DFT results

At the DFT-HSE06 level, Th3As4 (I-43d) shows a theoretical least direct gap of 0.78 eV, a theoretical band gap with spin-orbit coupling of 0.43 eV, a density of 9.52 g/cm³ and an energy above competing phases of -113 meV/atom. When it is measured, the band gap is 0.39 eV (experimental value quoted from Schoenes et al.) and the band gap is 0.43 eV (experimental value quoted from the Gmelin handbook).

According to r2SCAN+rVV10, the (100) surface of Sr8Sb4SeS (I-4) (another cut) has a surface energy of 0.83 J/m2.

At the Boltzmann equation in r2SCAN+rVV10 level, monoclinic SnGeS2 (P2_1/c) (temperature: 300) shows a mean lattice thermal conductivity at 300 K by the Boltzmann equation in r2SCAN of 2.11 W/(m K), a lattice thermal conductivity in its worst direction at 300 K by the Boltzmann equation in r2SCAN of 1.18 W/(m K), a ratio of the best direction's lattice thermal conductivity to the worst's at 300 K by the Boltzmann equation in r2SCAN of 2.84, a mean width of the phonons, as a share of their frequency, at 300 K by the Boltzmann equation in r2SCAN of 1.92 % and a share of the lattice thermal conductivity that is tunnelling between modes at 300 K by the Boltzmann equation in r2SCAN of 7.00 %.

According to DFT-PBEsol, Ti2Zn3Al3 (Pmmm) has a volume of 14.7 Å³/atom.

At the DEVSIM, from full matrix elements in PBEsol, on HSE06's bands level, tetragonal Ge3Si (P-4m2) (carriers: holes, level: full, length: 16, thickness: 5, oxide: 1, gates: 2, supply: 0.7, off: -8) (remark: with a gap too narrow to bar tunnelling) shows an on-current of the p-type transistor of 1115 μA/μm.

According to DFT-r2SCAN, Au2InSb (P-6m2) has a bulk modulus of 90 GPa.

According to r2SCAN+U, monoclinic NiGe2SiO7 (P2_1) has a density of 4.89 g/cm³.

At the r2SCAN+rVV10 level, trigonal Ba2PtIn2BiAs2 (P3m1) shows a bulk modulus of 51 GPa.

According to DFT-r2SCAN, orthorhombic LiHoMgWN4 (Pna2_1) has a bulk modulus of 87 GPa.

At the r2SCAN+rVV10 level, the monoclinic RhIrSe3(001) surface (P2_1/c) shows a surface energy of 0.95 J/m2.

At the r2SCAN+rVV10 level, the trigonal Pd2Pt(01-12) surface (P-3m1) shows a work function of 5.17 eV.

At the DFT-r2SCAN level, tetragonal MgBe3S4 (I-42m) shows a bulk modulus of 86 GPa.